r2SCAN+U predicts that cubic Ni₂MoO₄ [Fd-3m] has a shear modulus of 54 GPa and a Young's modulus of 147 GPa. DFT-PBEsol predicts that tetragonal MnFe₃Al₈ [P4₂/mnm] has a shear modulus of 111.7 GPa and a Young's modulus of 270 GPa. DFT-r2SCAN predicts that B2 NiAl has a shear modulus of 84 GPa and a Young's modulus of 218 GPa. When it is measured, the shear modulus is 70 GPa (single crystal, aggregate average of measured single-crystal constants) and the Young's modulus is 206 GPa (B2). r2SCAN+U predicts that cubic NaCu₃Mg₂Ru₂O₁₂ [Pn-3] has a shear modulus of 93 GPa and a Young's modulus of 238 GPa. DFT-r2SCAN predicts that tetragonal Mn₆Ni₅Cu₂₅ [P4/mmm] has a shear modulus of 61 GPa and a Young's modulus of 161 GPa. DFT-PBEsol gives tetragonal Ac₂CoN₂ [I4/mmm] a shear modulus of 51 GPa and a Young's modulus of 133 GPa. DFT-r2SCAN gives triclinic SbAsS₃ [P-1] a shear modulus of 5 GPa and a Young's modulus of 14 GPa. DFT-r2SCAN predicts that tetragonal Fe₂Co [P4/mmm] has a shear modulus of 102 GPa and a Young's modulus of 260 GPa.